* HfNb3Si4 in Pm, +2.4% uniaxial strain along [100]: GGA-PBE atomic volume 16 Å3/atom
* TaPt3 in Pmmn: r²SCAN atomic volume 16 Å3/atom; vs lab value: volume = 15.39 Å³/atom (diffraction)
* Nb2Cr2CN in P4mm, uniaxially strained by -3% along [100]: r²SCAN atomic volume 11 Å3/atom
* CaSrRu2O6 in Imm2: revPBE atomic volume 12 Å3/atom